Calculated properties

* Ni2ScTi (P4/mmm), (1 1 0)-oriented surface, 4.3 Å slab: HSE calculated band gap 0.0 eV
* CaCuGe2Pt (I-4m2): OFR2 calculated band gap 0.0 eV
* AuPd2InSn2 (P-3m1), (10-10) surface, 11.9 Å film: GGA-PBEsol calculated band gap 0.0 eV
* Cl3I2In5 (C2/m): HSE calculated band gap 1.9 eV
* Cu2GeHgS3Te (Cm), (0 1 0)-oriented surface, 7.9 Å slab: HISS+SOC calculated band gap 2.5 eV
* CaF6Mn (C2/m), (1 0 0)-oriented surface, 11.7 Å slab: HSE calculated band gap 5.1 eV
* Ag5La4Pd2 (P2/m), (1 0 0)-oriented surface, 7.4 Å slab: HISS calculated band gap 0.0 eV
* Mn2FePdCoNi (I4mm): r2SCAN+rVV10 calculated band gap 0.0 eV
* cubic boron arsenide (F-43m): HSE calculated band gap 1.9 eV [experiment: band gap = 1.83 eV (zincblende, single crystal, UV-Vis transmission)]
* HgS2Zn (Pmc2_1): r2SCAN+D3(BJ)-ATM calculated band gap 1.0 eV
* Au8Nb3Ta (Immm): HSE12s calculated band gap 0.0 eV
* InLaOSe2 (Aem2), (1 1 0)-oriented surface, 7.9 Å slab: HISS calculated band gap 2.7 eV
* CdInGaSiAs4 (I-4): r²SCAN calculated band gap 0.7 eV
* CoNi2Al2, (001) film, about 7 Å thick (on the ordered crystal's own axes), with Pt for the outermost Ni: HSE12s calculated band gap 0.0 eV
* Mo3NbW (I4mm), (1 0 0)-oriented surface, 11.1 Å slab: HSE calculated band gap 0.0 eV
* CsO2Cl (Cmcm), (100) surface, 12.9 Å film: r²SCAN calculated band gap 2.9 eV
* Pb4S4SeSn (Cm), (0 1 0)-oriented surface, 4.2 Å slab: r²SCAN calculated band gap 1.8 eV
* Au2Ga2MgSr (P-3m1), (10-10)-oriented surface, 15.4 Å slab: HSE calculated band gap 0.0 eV
* HfTl2Ga (Fmmm): HSE calculated band gap 0.0 eV
* Cu4RhZn5 (P4/mmm), (1 1 0)-oriented surface, 8.3 Å slab: HSE calculated band gap 0.0 eV
* As2MnSc6, thin (10-10)-oriented layer, ca. 12 Å thick, in the ordered crystal's own setting, outermost Sc sites occupied by Ti: HSE03 calculated band gap 0.0 eV
* STe (C2): HSE06+D3(BJ) calculated band gap 1.2 eV
* aluminium oxide (Al2O3) (P6_3/mmc), (10-10)-oriented surface, 10.5 Å slab: HSE calculated band gap 4.2 eV [experiment: bulk Al2O3 (corundum, R-3c): band gap = 9.1 eV (300 K, normal-incidence specular reflectance)]
* BPd6Zn2 (Fm-3m): BEEF-vdW calculated band gap 0.0 eV